Task: estimate the r2SCAN meta-GGA result for trigonal W5SiN6 (P3m1).
Answer: crystal density 12.69 g/cm^3, mean NN distance 1.935 Å, unit-cell edge length a 2.885 Å, cell parameter along the c axis 18.72 Å and average nearest-neighbor distance at the 4-coordinate Si site 1.746 Å

Q: What does HSE06+D3 give for rhombohedral CAl4Cl6O (R3m)?
A: The unit-cell edge length a is 12.61 Å, the cell parameter along the c axis is 7.156 Å, the crystal density is 1.764 g/cm^3, the mean NN distance is 1.944 Å, the minimum distance from O to its nearest neighbors is 1.131 Å and the maximum first-shell bond length around oxygen is 1.131 Å.

Q: What does SevenNet-0 (machine-learned potential) give for hexagonal RbGeBi (P63mc)?
A: The single-crystal elastic constant C44 is 7.18 GPa, the Voigt-Reuss-Hill Poisson ratio ν_VRH is 0.292, the polycrystalline longitudinal sound velocity is 2.280 km s⁻¹, the polycrystalline shear wave velocity is 1.236 km s⁻¹ and the ΘD (elastic) is 121.1 K.

Task: estimate the r2SCAN meta-GGA result for Ti4MnCo (Cmmm).
Answer: K0 156 GPa

Task: estimate the DFT (PBEsol) result for Ag3Cd2PO6 (C2/m) (remark: without LO-TO splitting).
Answer: highest-frequency Γ mode without LO–TO splitting 721 cm⁻¹

Q: What does r²SCAN+rVV10 give for CuSnBi (R-3m) (on the lattice of NiSnBi)?
A: The near-Fermi-level density of states (DOS, window half-width ≈ 0.2 eV) is 0.400 states/eV per atom.

Q: What does rev-vdW-DF2 give for 1T-VSeS?
A: The volume is 18.1 Å³ per atom.

Task: estimate the HSE06+D3(BJ) result for triclinic Mo4Se6TeS (P1).
Answer: near-Fermi-level density of states (DOS, window half-width ≈ 0.4 eV) 0.145 states/eV per atom

Task: estimate the DFT (PBEsol) result for rhombohedral Al5N4As (R-3m).
Answer: K0 164 GPa

Q: What does r2SCAN meta-GGA give for tetragonal CsK2InBr4 (I4/mmm) (2 GPa)?
A: The electron band mass is 0.45 m_e.

Q: What does r2SCAN meta-GGA give for monoclinic ordered Si2.5Sn1.5C (Cm)?
A: The volume is 18.8 Å³ per atom.

Task: estimate the LAK result for rhombohedral ordered Fe3Sn0.5Si0.5 (R-3m) (remark: doubtful).
Answer: volume 13.5 Å³ per atom

Q: What does HSE06+D3(BJ) give for trigonal Hf2Sn3Te10 (P-3m1) ((0001)-plane biaxial strain: +2%)?
A: The theoretical electronic band gap is 0.00 eV.

Q: What does DFT (PBEsol) give for HfNb3N2 (P4mm)?
A: The lowest zone-centre optic mode frequency (negative when imaginary) is 112.9 cm⁻¹.

Task: estimate the SevenNet-0 (machine-learned potential) result for orthorhombic Hf2Ga3 (Cmcm).
Answer: volume 18.2 Å³ per atom
In experiments on Hf2Ga3 (Fdd2), the volume is 17.53 Å³/atom (diffraction).

Q: What does optB88-vdW give for Hf3ZrS8 (R-3m) (+1.2% uniaxial strain along [1-100])?
A: The electron band mass is 0.50 m_e.

Q: What does PET-OMat-S (machine-learned potential) give for orthorhombic AgCuAuI2Br2 (Aem2)?
A: The Voigt–Reuss–Hill shear modulus is 4.52 GPa, the Young's modulus (Voigt–Reuss–Hill average) is 12.27 GPa, the maximum zone-centre phonon frequency ω_max of the modelled cell is 168.0 cm⁻¹, the configurational energy (C2 ordering taken as zero) is 1.683 meV/atom, the Voigt-Reuss-Hill Poisson ratio ν_VRH is 0.359 and the polycrystalline longitudinal sound velocity is 1.890 km s⁻¹.

Q: What does BEEF-vdW give for monoclinic Pb2MgCdSn2Se6 (C2)?
A: The theoretical lowest direct band-gap energy E_dir is 0.551 eV.

Task: estimate the LC-ωPBE result for rhombohedral BaAl2HfO6 (R-3).
Answer: theoretical electronic band gap 11.03 eV

Task: estimate the r2SCAN meta-GGA result for RhCo3Ag (R3m).
Answer: near-Fermi-level density of states (DOS, window half-width ≈ 0.2 eV) 0.863 states/eV per atom, spin polarization P close to the Fermi level -65.53 % and largest local spin magnetic moment μ_spin 2.075 μ_B

Task: estimate the HSE06 hybrid DFT result for Co2SiGe (P21) (on the lattice of Ru2SiGe).
Answer: theoretical electronic band gap 0.00 eV

Q: What does mBJ give for CrSiS3 (R-3) (remark: not the ground state)?
A: The magnetic moment is 0.60 μB/atom.

Q: What does r²SCANh give for K2SnSeTe (P21/m) (+2.25% uniaxial strain along [010], other dimensions held)?
A: The theoretical electronic band gap is 1.41 eV.

Q: What does DD-r²SCANH give for M'-type YTaO4 ([010], [001] shear strain component = +3.6%)?
A: The theoretical electronic band gap is 6.67 eV.
Experimentally, unstrained YTaO4 (P2/c) has a band gap of 5.1 eV (powder, absorption edge and luminescence excitation).